When La2Cu6Al [P-3m1] is calculated with DFT (LDA), the calculated VBM–CBM gap is 0.00 eV.
We ran SG4 on Ba6 O8 Zr1 [No. 225] and found that its calculated VBM–CBM gap is 2.74 eV.
We ran hybrid DFT (HSE06) on Sn2HfF8 [C2/m] (+0.75% biaxial strain in the (001) plane) and found that its calculated VBM–CBM gap is 5.10 eV.
When Al2 Pt5 Zn1 [No. 65] is calculated with TASK, the calculated VBM–CBM gap is 0.00 eV.
We ran DFT (LDA) on cinnabar-type HgSe [No. 154] (external pressure of 2 GPa) and found that its calculated VBM–CBM gap is 0.51 eV. In experiments on HgSe (F-43m) at ambient pressure, the band gap is 0.0 eV (zero-gap material).
When Ag2 Te3 Ti1 [No. 36] is calculated with hybrid DFT (HSE06), the calculated VBM–CBM gap is 0.73 eV.
When Al1 As2 In1 [No. 156] (biaxially strained by -3% in the (11-20) plane, cell otherwise fixed) is calculated with DFT-PBEsol, the calculated VBM–CBM gap is 0.86 eV.
We ran M05-2X on C2H5N11O2 [No. 2] (external pressure of 1.5 GPa) and found that its calculated VBM–CBM gap is 6.19 eV.
We ran DD-RSH-CAM on O1 S3 Sc2 Sr1 [No. 36] (+1.5% (001) biaxial strain) and found that its calculated VBM–CBM gap is 2.53 eV.
When As4 Ga1 In3 [No. 38] is calculated with r²SCAN50, the calculated VBM–CBM gap is 2.98 eV. In experiments on In0.75Ga0.25As (alloy, F-43m), the band gap is 0.57 eV (12 K, band-to-band photoluminescence peak).
We ran vdW-DF3-opt2 on F1 I5 Zr2 [No. 38] and found that its calculated VBM–CBM gap is 0.00 eV.
When Al3 As3 Ga4 P4 [No. 160] is calculated with TASK, the calculated VBM–CBM gap is 2.16 eV.